DFT results

Calculations on MgHfIrTl (space group F-43m) with TM yield a mean electron effective mass of 1.04 m_e.
With LDA, we obtain for HfTi2O (space group Cmmm, no. 65) a lowest optical phonon at the zone centre (negative if imaginary) of 160.9 cm⁻¹.
Calculations on AuPb (space group P21/m, no. 11) with PET-OMat-S (machine-learned potential) yield a volume of 25.1 Å³/atom.
Calculations on ordered EuGa0.5Al0.5 (space group R3m, no. 160) with rVV10 yield a lowest optical phonon at the zone centre (negative if imaginary) of 83.96 cm⁻¹.
Calculations on Sc2C (space group R-3m, no. 166) with r2SCAN yield a density of states within about 0.4 eV of the Fermi level of 0.618 states/eV per atom and a highest zone-centre vibration of the computed cell of 592.2 cm⁻¹.
With vdW-DF3-opt1, we obtain for Nb5Ni (space group Cmmm) a volume of 16.4 Å³/atom. In the lab, Nb5Ni (Fd-3m) shows a volume of 16.44 Å³/atom (diffraction).
With HSE06, we obtain for Al2VAsO8 (space group F-43m, no. 216) (remark: doubtful: two programs disagree under PBEsol) a calculated band gap of 4.81 eV.
Calculations on RbSbF6 (space group Fm-3m, no. 225) with HSE06 yield a density of 2.553 g/cm³, a mean distance to the nearest neighbour of 2.011 Å and a lattice constant a of 9.420 Å.